{"compound": "stannite Cu2ZnGeSe4", "space_group": "I-42m", "system": "at 1 GPa", "method": "PET-OMAD-S (machine-learned potential)", "volume per atom [A^3/atom]": 21.1, "experimental value": "Cu2ZnGeSe4 (I-42m) at ambient pressure: volume 21.73 Å³/atom (diffraction)"}
{"compound": "niobium tungsten cobalt germanide (Nb3WCo2Ge3)", "space_group": "Amm2, No. 38", "method": "HSE", "remark": "doubtful", "volume per atom [A^3/atom]": 15.1}